Calculated properties

Nb3GaC2 (space group P63/mmc); r²SCAN; minimum over directions of the phonon-limited resistivity ρ at room temperature (r2SCAN, with SOC correction if any) 54.86 μΩ cm
Ta4CoAs (space group P4/mcc, no. 124); r²SCAN+rVV10; volume 16.0 Å3/atom
Mn3Al2O8 (space group C2/m); r²SCAN+U; volume 10.2 Å3/atom
chalcopyrite BeSnAs2; Boltzmann equation in r²SCAN; relative coherence contribution to the lattice thermal conductivity at room temperature (BTE, r2SCAN) 0.41 %; highest-to-lowest directional ratio of lattice thermal conductivity κ_l at room temperature obtained by solving the BTE with r2SCAN force constants 1.11; κ_lat along the lowest-conductivity axis (T = 300 K, BTE, r²SCAN) 24.04 W/mK; ⟨Γ/ω⟩ (phonon BTE, r2SCAN, 300 K) 0.27 %; BTE-calculated mean phonon thermal conductivity κ_ph at room temperature using the r²SCAN functional 25.80 W/mK
silver antimony disulfide (AgSbS2) (space group Pnma, no. 62); HSE06+D3; calculated minimum vertical gap between the valence and conduction bands 2.18 eV; theoretical density 5.50 g/cm^3; energy above the convex hull of competing phases 11 meV per atom; vs measured: AgSbS2 (miargyrite, C2/c): density = 5.25 g/cm³; AgSbS2 (miargyrite, monoclinic, Cc): band gap = 1.72 eV (powder, diffuse reflectance spectroscopy)
Na5Mn3Sb2O10 (space group P1, no. 1); r²SCAN+U; incompressibility 84 GPa
CuAl3P2Se2 (space group P-4m2, no. 115); HSE; net magnetization 0.00 μB/atom
MnCu4In (space group P6_3mc, no. 186); r²SCAN; modulus of rigidity 47 GPa; modulus of elasticity 125 GPa
MgTi2O4 (space group I4_1/a, no. 88); r²SCAN+U; modulus of rigidity 66 GPa; modulus of elasticity 176 GPa
sodium orthotantalate (Na3TaO4) (space group P-43n, no. 218); HSE; calculated minimum vertical gap between the valence and conduction bands 5.26 eV; calculated band-gap energy (incl. SOC) 5.26 eV; theoretical density 4.36 g/cm^3; energy above the convex hull of competing phases 107 meV per atom
Zr2ZnC (space group Cmcm, no. 63); r²SCAN; volume 16.4 Å3/atom
Zr4InN (space group P2/m, no. 10); r²SCAN; net magnetization 0.00 μB/atom
zinc diazide (Zn(N3)2) (space group C2, no. 5); G0W0 with the Bethe-Salpeter equation (from r²SCAN); calculated optical gap E_opt from G_0W_0 plus the Bethe-Salpeter equation 4.41 eV; lowest zero-momentum exciton energy E_X (G0W0/BSE) 4.41 eV; calculated exciton binding energy included in the optical gap 2.29 eV
Mg2In2Te5 (space group P-3m1); r²SCAN+rVV10; volume 32.3 Å3/atom
Mg4CdSe5 (space group Cmc21), temperature: 900, bands: hse06, carriers: electrons, doping: 19; AMSET without the carriers' screening of phonons (r²SCAN's bands fitted to HSE06's, with spin-orbit coupling); AMSET thermopower at n = 10¹⁹ cm⁻³ and T = 900 K -244 uV/K; AMSET power factor at 900 K and optimal electron doping 3.6 μW/(cm K²); n-type PF_max at 900 K (AMSET, best axis) 3.8 μW/(cm K²); n-type power factor anisotropy at 900 K (AMSET, best-axis peak over worst-axis value at the same doping) 1.1; maximum n-type thermoelectric figure of merit at 900 K for an assumed κ_L 0.26
distrontium cerium oxide (Sr2CeO4) (space group Pbam, no. 55); BSE on r²SCAN; X-ray linear dichroism (XLD) at the oxygen K edge 1.99 Mb; Bethe-Salpeter exciton binding energy E_b of the first O 1s absorption peak 1.3 eV
NbWNi6 (space group Pmm2, no. 25); r²SCAN; current spin polarization P (majority minus minority) 0.00 %; smallest principal plasma frequency 2.36 eV; maximum plasma frequency over all directions 4.24 eV; ρ_0λ 14.7 10⁻¹⁶ Ω m²; ρλ along the best axis 9.0 10⁻¹⁶ Ω m²; ρλ figure of merit along the least favorable axis 26.3 10⁻¹⁶ Ω m²
Pt2InBi (space group P-6m2); the Boltzmann equation for a metal (on r²SCAN's electron-phonon coupling, with PBEsol's spin-orbit correction); electron λ_mfp (300 K, r2SCAN, any SOC correction applied) 8.5 nm; intrinsic (phonon-limited) resistivity ρ_e-ph at room temperature (r²SCAN plus SOC correction, if any) 16.03 μΩ cm; electrical resistivity of a square nanowire 8 nm wide at room temperature (r2SCAN, with any SOC correction) 23.1 μΩ cm; τ_Drude (300 K, r2SCAN, SOC-corrected where applicable) 9.1 fs; electrical resistivity anisotropy ratio (max/min) 2.58; electrical resistivity due to phonon scattering at room temperature along the least resistive direction 12.75 μΩ cm
double perovskite strontium aluminum tantalate, temperature: 300; r²SCAN; lattice contribution to the c-axis thermal conductivity at room temperature from Boltzmann transport theory at the r2SCAN level 9.25 W/mK
HfZr12Al3 (space group P4/mmm, no. 123); the Boltzmann equation for a metal (r²SCAN, scaled by Ziman's formula, with PBEsol's spin-orbit correction); ρ_ph(77 K) from Ziman's formula (r2SCAN, with any SOC correction) 19.74 μΩ cm
Ba5Bi2O2 (space group Ima2, no. 46); r²SCAN; calculated minimum vertical gap between the valence and conduction bands 1.35 eV
Ca3BN3 (space group P4/mmm, no. 123); HSE; calculated band gap E_g 1.31 eV
Nd4B4O11F2 (space group C2/c, no. 15); r²SCAN+rVV10 (remark: 4f moments left out); net magnetization 0.00 μB/atom
LaAuCd (space group P-62m, no. 189), element: Au; r²SCAN, initial state alone; average gold 4f7/2 XPS binding energy (initial-state estimate) 84.77 eV; initial-state ΔE_B of Au 4f7/2 (max − min over sites) 0.31 eV
Sc3CoSi2 (space group Pnma, no. 62); r²SCAN; theoretical density 3.90 g/cm^3; energy above the convex hull of competing phases 62 meV per atom; E_coh per atom 5.06 eV per atom; DOS(E_F) 0.48 per eV per atom
ordered Mg0.25Cd0.75Se (space group P-43m, no. 215); AMSET without the carriers' screening of phonons (r²SCAN's bands fitted to HSE06's, with spin-orbit coupling); ratio of POP to total scattering rate for holes in the pristine crystal at T = 600 K 95 %; thermoelectric power factor (PF) anisotropy ratio, best/worst axis, with hole doping optimized for the best axis (AMSET, T = 600 K) 1.0; maximum p-type power factor along the best axis at 600 K from AMSET 8.7 μW/(cm K²); AMSET electrical conductivity at 600 K for a hole concentration of 10¹⁹ cm⁻³ 12 S/cm; AMSET carrier mobility at a p-type doping level of 10¹⁹ cm⁻³ and T = 600 K 8 cm² V⁻¹ s⁻¹
La3MgO (space group Pm-3m, no. 221); r²SCAN+rVV10; enthalpy of formation -1.34 eV per atom
ordered Mg0.5Hg0.5O (space group R-3m, no. 166); HSEsol; enthalpy of formation -1.59 eV per atom
LiAl(CN2)2 (space group Pbcn); r²SCAN; net magnetization 0.00 μB/atom
Ba2NbO4 (space group I4/mmm); r²SCAN; volume 16.1 Å3/atom
VIrBe4 (space group F-43m, no. 216); r²SCAN; theoretical density 8.05 g/cm^3; energy above the convex hull of competing phases -37 meV per atom; E_coh per atom 5.02 eV per atom; DOS(E_F) 0.48 per eV per atom
SrSbO2Cl (space group Cmcm); HSE; calculated minimum vertical gap between the valence and conduction bands 4.33 eV